Computed values

Pt2NiZn in I4/mmm by MACE-MPA-0 (machine-learned potential) -> elastic modulus C44 91.42 GPa, ν_VRH 0.345, longitudinal sound velocity v_l (polycrystalline) 4.325 km s⁻¹, polycrystalline shear wave velocity 2.104 km s⁻¹, elastic Debye temperature θ_D 292.4 K
triclinic C2SeY2 in P-1, no. 2 by rev-vdW-DF2 -> electronic density of states near the Fermi level (within about 0.4 eV) 0.289 states/eV per atom
SnSe in Cc by rev-vdW-DF2 -> atomic volume 27.1 Å³/atom; vs lab value: SnSe (Fm-3m): volume = 27.27 Å³/atom (diffraction)
tetragonal B2CrW (110) in I4_1md, no. 109, 6.4 Å thick film by MS1 -> work function Φ 4.75 eV
orthorhombic AgCa4CuN2 (010) in Amm2, no. 38, 5.3 Å thick film by r2SCAN -> surface energy per unit area 1.18 J m-2
tetragonal Al2InTi3 (110) in P4/mmm, no. 123, 8.1 Å thick film by vdW-DF3-opt1 -> electronic density of states near the Fermi level (within about 0.2 eV) 1.168 states/eV per atom
monoclinic CoCu4NiPt in C2/c, no. 15 by PBEsol -> average distance between Pt and its 12 nearest neighbours 2.561 Å, average distance between Ni and its 12 nearest neighbours 2.549 Å
monoclinic Co5Ir (010) in Cm, no. 8, 5.1 Å thick film by PBEsol -> net magnetization 1.63 μB/atom
hexagonal Ba3Bi2Na3P (10-10) in P-62m, no. 189, 7.2 Å thick film by HSE06 -> surface energy per unit area 0.60 J m-2
triclinic Br5IIn2K2 in P1, no. 1 by r2SCAN -> atomic volume 37.8 Å³/atom
tetragonal AsGaIn2P2 in I-4m2, no. 119, neutral interstitial lithium atom (Li_i), pure-element reservoirs, 30-atom supercell by HSE06 (remark: doubtful: it includes the strain energy of another functional's geometry) -> energy of formation 0.42 eV
Ba3SrCa4Bi4S2 in Amm2 by r2SCAN -> calculated energy gap 0.93 eV
orthorhombic Bi2OS2 in Cmc2_1, no. 36 by GW (G0W0 from r2SCAN) -> median photon energy hν for optical transitions 4.485 eV
hexagonal CoNiPd2 in P-6m2, no. 187, substitutional gold impurity at the nickel site (AuNi), substitution level 1/9 by r2SCAN -> electronic density of states near the Fermi level (within about 0.4 eV) 0.970 states/eV per atom, spin polarization ratio near the Fermi energy -70.73 %, net spin magnetisation per cell 31.18 μB, largest on-site spin moment 2.232 μB
hexagonal RbTe in P-62m, no. 189, neutral interstitial hydrogen atom (H_i), cell size N_atoms = 36 by r2SCAN -> maximum change in position of a host atom 0.819 Å
BeCdZn2S4 in Cm by r2SCAN+D4 -> static dielectric constant 8.7